Task: estimate the r2SCAN-L result for NbMoS4 (R-3m) (1 + 1 superlattice) (remark: doubtful: it includes the strain energy of another functional's geometry).
Answer: formation energy per atom -0.92 eV/atom

Q: What does PBEsol give for orthorhombic MoCoRhAl3 (Pmma) (superlattice with 2/2 periodicity)?
A: The formation energy per atom is -0.55 eV/atom.

Q: What does OFR2 give for Nb6AlSb (Pm-3) (1 + 1 superlattice)?
A: The formation energy per atom is -0.26 eV/atom.

Q: What does r2SCAN give for Cu2CdGeSe2S2 (Fmm2) (1 + 1 superlattice)?
A: The formation energy per atom is -0.47 eV/atom.

Q: What does PBEsol give for monoclinic NiIrGe2 (P21/c) (superlattice with 2/2 periodicity)?
A: The formation energy per atom is -0.37 eV/atom.

Task: estimate the PBEsol result for monoclinic BaSrSb4 (Pm) (superlattice with 1/1 periodicity).
Answer: formation energy per atom -0.73 eV/atom

Task: estimate the LDA result for cubic TaMo2 (Fd-3m) (remark: doubtful: it includes the strain energy of another functional's geometry).
Answer: formation energy per atom 0.07 eV/atom

Task: estimate the HSE06 result for monoclinic Mg3Cd3SeSTe4 (Cm) (superlattice with 1/1 periodicity).
Answer: formation energy per atom -0.90 eV/atom

Q: What does BEEF-vdW give for rhombohedral ZnCdTi2O6 (R3) (superlattice with 2/2 periodicity)?
A: The formation energy per atom is -2.33 eV/atom.

Task: estimate the HSE06 result for orthorhombic AuIn (Pnma).
Answer: formation energy per atom -0.23 eV/atom
When AuIn (phase not stated) is measured, the formation enthalpy is -10.8 kcal/mol (298.15 K).

Task: estimate the HSE06 result for Nb6TeS (Pm-3) (1 + 1 superlattice).
Answer: formation energy per atom -0.24 eV/atom

Task: estimate the PBEsol result for 3R-CuCNS.
Answer: formation energy per atom 0.16 eV/atom

Q: What does PBEsol give for monoclinic Cs2Au2TeSe (C2/m) (superlattice with 2/2 periodicity)?
A: The formation energy per atom is -0.67 eV/atom.

Task: estimate the HSE06 result for hexagonal scandium monoantimonide (P63/mmc) (remark: doubtful: it includes the strain energy of another functional's geometry).
Answer: formation energy per atom -1.14 eV/atom
Experiment gives ScSb (Fm-3m) a formation enthalpy of -224 kJ/mol (298 K, direct synthesis calorimetry).

Task: estimate the PBEsol result for Zr4MnFeZn2 (Pmma) (2 + 2 superlattice).
Answer: formation energy per atom -0.23 eV/atom

Q: What does LDA give for tetragonal Zr4SiGe (P4/nbm) (superlattice with 1/1 periodicity) (remark: doubtful: it includes the strain energy of another functional's geometry)?
A: The formation energy per atom is -0.81 eV/atom.

Task: estimate the LAK result for NaRhSe2 (R-3m) (remark: doubtful: it includes the strain energy of another functional's geometry).
Answer: formation energy per atom -0.82 eV/atom

Task: estimate the rSCAN result for rhombohedral CsK2Au3As2 (R-3m) (remark: doubtful: it includes the strain energy of another functional's geometry).
Answer: formation energy per atom -0.57 eV/atom

Q: What does SCAN+rVV10 give for trigonal YCu3AsP (P3m1) (superlattice with 1/1 periodicity)?
A: The formation energy per atom is -0.60 eV/atom.

Q: What does r2SCAN give for orthorhombic Zr3SiB (Cmcm)?
A: The formation energy per atom is -0.69 eV/atom.

Q: What does PBEsol give for trigonal Pd2CuNiIn4Bi2 (P3m1) (superlattice with 1/1 periodicity)?
A: The formation energy per atom is -0.15 eV/atom.

Q: What does LDA give for hexagonal ZrCuGa (P63/mmc)?
A: The formation energy per atom is -0.48 eV/atom.

Task: estimate the PET-OMat-S (machine-learned potential) result for orthorhombic Cs2LaScCd2S6 (Amm2) (superlattice with 2/2 periodicity).
Answer: formation energy per atom -1.40 eV/atom

Q: What does HSE06 give for trigonal Cu2C2N2SeS (P3m1) (superlattice with 2/2 periodicity)?
A: The formation energy per atom is 0.14 eV/atom.